compound	space group	observed	functional	remark	calculated VBM–CBM gap [eV]
Pd$_{21}$Ge$_8$	I4$_1$/a	-	r2SCAN+rVV10	-	0.00
VS	P6$_3$/mmc	-	HSE06	-	2.67
In$_2$GeTe	I-42d	-	r2SCANh	-	0.60
Ba$_4$ZrO$_6$	R-3c	-	HSE06	-	4.59
palmierite-type Sr$_3$V$_2$O$_8$	-	band gap = 3.45 eV (powder, 295 K, UV-visible diffuse reflectance)	HSE06	-	5.29
Bi2S6O21	P-1	-	r2SCANh	-	5.86
K$_2$MgSnTe$_4$	I-42m	-	HSE06	-	1.75
Mg2MnPd6	Pnma	-	r2SCAN	-	0.00
Sb$_8$S$_3$	P2$_1$/m	-	rev-vdW-DF2	-	0.00
V$_2$P$_3$O$_{10}$	P2$_1$/m	-	r2SCANh	-	1.64
Ba$_3$Sc$_2$O$_5$Cl$_2$	I4/mmm	-	HSE06+D3	-	5.20
Al$_2$CS	I-42d	-	TASK	-	2.62
Ca$_3$Nb$_4$O$_{12}$F$_2$	R-3m	-	HSE06	-	4.21
MoSb$_{14}$O$_{24}$	P1	-	HSE06	-	4.17
NdP$_3$O$_9$	C222$_1$	-	HSE06	4f levels left out	7.50
La$_2$Hf$_2$O$_7$ pyrochlore	-	La2Hf2O7 (Fd-3m): band gap = 5.6 eV (film, photoconductivity)	r2SCAN0	-	7.13
CaSc$_2$O$_4$	Cmcm	-	PBE0	-	5.27
Be$_2$Si$_2$AsP$_3$	C2	-	HSE06	-	1.68
wurtzite ZnS	P63mc	band gap = 3.91 eV (2H, 2 K, gap at Gamma)	r2SCAN+rVV10	-	2.78
InGa$_3$O$_6$	Cm	(In0.25Ga0.75)2O3 (alloy): band gap = 4.55 eV (PLD film)	HSE06	-	3.36
SrSiO$_3$	P-1	-	PBE0	-	6.93
hexagonal Y$_2$O$_3$	P-3m1	Y2O3 (cubic, Ia-3): band gap = 5.6 eV	HSE06	-	5.75
Nd$_2$Mn$_3$Cu$_9$As$_7$	P-6	-	r2SCAN	4f levels left out	0.00
SrCaCu(PO$_4$)$_2$	Cm	-	r2SCAN+U	-	2.46
Mg$_3$In$_2$S$_6$	R3	-	HSE06	-	2.73
ThPtSn	F-43m	-	r2SCAN	-	0.87
Ga2Ti2O7	C2/m	-	r2SCAN+U	-	3.52
GaAl$_3$N$_4$	Pmn2$_1$	Al0.75Ga0.25N (alloy, wurtzite, P63mc): band gap = 5.25 eV (film, 300 K, deep-UV photoluminescence)	G0W0 with spin-orbit coupling	-	5.61
Cu$_2$Ga$_2$Se$_3$S	C2	CuGaS0.5Se1.5 (alloy, I-42d): optical gap = 1.67 eV (absorption)	DD-RSH-CAM with spin-orbit coupling	-	2.02
Ag$_2$CdSnTe$_3$S	Cm	-	r2SCAN+rVV10	-	0.25
BiCuTe$_2$	Pnma	-	r2SCAN+rVV10	-	0.36
OsP$_4$	P2$_1$/c	OsP4 (r, CdP4 type, P21/c): band gap = 0.4 eV (powder, 300 to 500 K, thermal gap, twice the resistivity activation energy, resistivity vs temperature)	HSE06	-	1.50